DFT results

Within DFT (PBEsol), SrAgO₂ [C2/m] (uniaxial strain ∥ [001]: -1.2%) (remark: without LO-TO splitting) is found to have a highest optical phonon frequency at Γ of 529 cm^-1. Ba2Zn4Bi3P [C222] was studied in hybrid DFT (HSE06), where its V/N equals 26.6 Å^3/atom. Within SevenNet-0 (machine-learned potential), MgCd₂ZnSO₃ [Pm] (uniaxial strain ∥ [010]: +1.6%) is found to have a V/N of 16.5 Å^3/atom. Experimentally, MgSe (phase not stated) has a formation enthalpy of -1.41 eV/atom (298 K). Within RPA@r2SCAN, B4 magnesium selenide is found to have an enthalpy of formation of -1.52 eV atom⁻¹. NiGa2S4 [C2/m] (-4.5% uniaxial strain along [010]) was studied in OFR2, where its maximum spin magnetic moment on a single atom equals 1.249 μB. Within hybrid DFT (HSE06), Pb2MgN6C6O6 [R-3] is found to have a calculated E_g (direct) of 5.069 eV. Within hybrid DFT (HSE06), ScRhNiLi [F4̄3m] is found to have a bulk modulus K of 111 GPa. ZnZrBi [P4/nmm] was studied in DFT (PBEsol), where its density of states N(E) averaged over approximately E_F ± 0.4 eV equals 0.484 states/eV per atom and its ω_max(Γ) of the simulation cell equals 237.7 cm^-1. Within DFT (PBEsol), CaMg7O8 [P3m1] is found to have a Debye temperature Θ_D from the average sound velocity of 482.4 K. LiLaSe₂ [P3̄m1] was studied in LMBJ, where its effective mass of electrons equals 1.56 m_0. MgZn₂S₃ [Immm] was studied in r2SCAN+SOC (remark: doubtful: it includes the strain energy of another functional's geometry), where its enthalpy of formation equals -1.01 eV atom⁻¹. Within hybrid DFT (HSE06), TaCoGe [P4/nmm] (uniaxial strain ∥ [001]: +1.5%) (remark: without LO-TO splitting) is found to have a highest optical phonon frequency at Γ of 338 cm^-1. Experiment gives MoO3 (Pnma) a volume of 12.68 Å³/atom (293 K, diffraction). Within hybrid DFT (HSE06), molybdenum trioxide [Pnna] is found to have a V/N of 14.2 Å^3/atom. Within BEEF-vdW, SrNiCuGa [R3m] (remark: without LO-TO splitting) is found to have a highest optical phonon frequency at Γ of 218 cm^-1. Within HSE06+BSE, BSiAsN₄ [R3] (using the BSiPN₄ cell parameters) is found to have a binding energy of the lowest zero-momentum exciton of 0.916 eV, an E_X (lowest bright state) of 5.328 eV and a RI at 589 nm (incl. excitons) of 2.030. Sr₂YAgS₄ [P2/m] was studied in DFT (r2SCAN) (remark: without LO-TO splitting), where its highest optical phonon frequency at Γ equals 285 cm^-1.